| Formula | Space group | System | Method | Remark | Result | measured |
|---|---|---|---|---|---|---|
| O2SnZn | P4mm, No. 99 | - | HSE06@PBE | - | computed smallest valence-to-conduction band gap at the same k-point 2.426 eV | - |
| ordered Hg0.5Zn0.5S0.5Te0.5 | P3m1, No. 156 | - | Stillinger-Weber (force field) | without LO-TO splitting | ω_max(Γ) 400 1/cm | - |
| C7HfTa6 | Immm, No. 71 | - | LDA | doubtful: it includes the strain energy of another functional's geometry | formation enthalpy -0.79 eV per atom | - |
| Fe2MnNi9 | P4/mmm, No. 123 | (001)-plane biaxial strain: +0.8% | PBEsol | - | net magnetic moment μ 1.20 Bohr magnetons per atom | - |
| BiGe2O6Sc | Amm2, No. 38 | - | r2SCAN | - | mean density of states in a window of roughly ±0.2 eV centred on E_F 0.398 states/eV per atom | - |
| Ge2MgN4Sn | Cm, No. 8 | (001)-plane biaxial strain: +2.4% | PBEsol | doubtful: the k-points may have missed a band edge, or a crossing of bands | electron band mass 0.65 m_e | - |
| GaGe2S5Sb | P3m1, No. 156 | - | r2SCAN+rVV10 | doubtful: it includes the strain energy of another functional's geometry | formation enthalpy -0.37 eV per atom | - |
| Se | Pbam | - | revPBE | doubtful: it includes the strain energy of another functional's geometry | total energy with respect to the C2/m structure 2.97 meV atom⁻¹ | - |
| Sb4Sr3 | Fdd2, No. 43 | - | r2SCAN | - | average volume per atom 35.3 A^3/atom | - |
| MoAsF | R3m | - | HSE06 | - | computed smallest valence-to-conduction band gap at the same k-point 2.167 eV | - |
| ZnSn3Te4 | Pm-3m | - | PBE | doubtful | mean density of states in a window of roughly ±0.2 eV centred on E_F 0.133 states/eV per atom | - |
| CdSnMgO3 | P4mm | at 4 GPa | CHGNet 0.3.0+D3(BJ) (machine-learned potential) | - | average volume per atom 12.9 A^3/atom | - |
| LiNbO3-type nickel titanium oxide | - | (0001)-plane biaxial strain: +2% | PBE+U | - | maximum spin magnetic moment on a single atom 1.710 Bohr magnetons | unstrained NiTiO3 (trigonal, R-3): ordered moment = 2.2 μB (for Ni, 4.2 K) |
| InAlPSb | Pmm2 | +1.5% biaxial strain in the (010) plane | HSE06 | - | computed smallest valence-to-conduction band gap at the same k-point 0.846 eV | - |
| ordered Mg0.5Hg0.5Se5 | C2/m, No. 12 | - | WC | - | mean density of states in a window of roughly ±0.4 eV centred on E_F 0.231 states/eV per atom | - |
| SSeSn | C2/m, No. 12 | - | PBE+D3(BJ) | - | computed smallest valence-to-conduction band gap at the same k-point 1.015 eV | - |
| ordered Sc0.6In0.4N | C2/m, No. 12 | under uniaxial strain of -0.75% in the [001] direction | PBE | - | ΔE vs. the undeformed cell 0.773 meV atom⁻¹; σ (uniaxial, tension positive) -2.505 GPa | - |
| NbRb3Se4 | I-42m, No. 121 | - | PBE | - | formation enthalpy -1.06 eV per atom | - |
| Sn2SSe | Amm2 | - | rev-vdW-DF2 | - | formation enthalpy -0.50 eV per atom | - |
| CGePbTe | R3m, No. 160 | - | rVV10 | - | crystal density 6.133 g/cc; mean nearest-neighbour (NN) spacing 2.250 Å; a-axis length 3.970 Å; average distance from the Ge site to its first coordination shell 1.876 Å | - |
| ordered In0.5Ga0.5P0.5As0.5 | Cm, No. 8 | - | HSE06@PBE | - | computed smallest valence-to-conduction band gap at the same k-point 0.835 eV | - |
| fluorite-type platinum dialuminide | Fm-3m, No. 225 | (001)-plane biaxial strain: +1% | PBE | - | frequency of the lowest Γ-point optical mode (negative values denote imaginary frequencies) 224.0 1/cm | - |
| CuGa2InO4 | P-6m2, No. 187 | - | SevenNet-l3i5+D3(BJ) (machine-learned potential) | without LO-TO splitting | ω_max(Γ) 705 1/cm | - |
| HfSi (hafnium monosilicide) | Cmmm, No. 65 | with the lattice vectors of TiSi | PET-MAD-S 1.6 (machine-learned potential) | - | bulk elastic modulus 217 GPa | - |
| ordered BaSc2Hf0.5Zr0.5O6 | Pm, No. 6 | - | HSE03 | - | computed smallest valence-to-conduction band gap at the same k-point 5.007 eV | - |
| Si4Ta3Zr | Pmm2, No. 25 | - | LDA | doubtful: it relaxed to a cell whose proportions differ from the given one's by over 8% | mean density of states in a window of roughly ±0.2 eV centred on E_F 0.440 states/eV per atom | - |
| C5Nb2V3 | I4/mmm, No. 139 | - | PET-MAD-S 1.6 (machine-learned potential) | - | average volume per atom 10.1 A^3/atom | - |
| α-aluminium oxide | R-3c, No. 167 | (0001) in-plane biaxial strain of -3.6%, no out-of-plane cell relaxation | GW (G₀W₀@PBE) | - | computed smallest valence-to-conduction band gap at the same k-point 9.628 eV | unstrained Al2O3 (sapphire, R-3c): band gap = 9.0 eV (300 K) |
| beta-Si3N4 | P63/m | started as P63/m | revPBE | - | computed smallest valence-to-conduction band gap at the same k-point 4.586 eV | Si3N4 (cubic spinel, Fd-3m): band gap = 4.8 eV (powder, soft X-ray absorption and emission spectroscopy) |
| ordered Zr0.5Ti0.5O2 | Pmmn, No. 59 | - | PBEsol+U+D3(BJ)-ATM | doubtful | hole effective mass m_h* harmonically averaged over directions 1.174 m_e | - |
| ordered Cd0.25Hg0.75Te | P-4m2, No. 115 | applied [100]–[001] shear of +4.5% | r2SCAN+D4 | - | frequency of the lowest Γ-point optical mode (negative values denote imaginary frequencies) 14.59 1/cm | - |
| AlAs3GaIn | P3m1, No. 156 | under uniaxial strain of +1.5% in the [11-20] direction | PBE | - | frequency of the lowest Γ-point optical mode (negative values denote imaginary frequencies) 45.10 1/cm | - |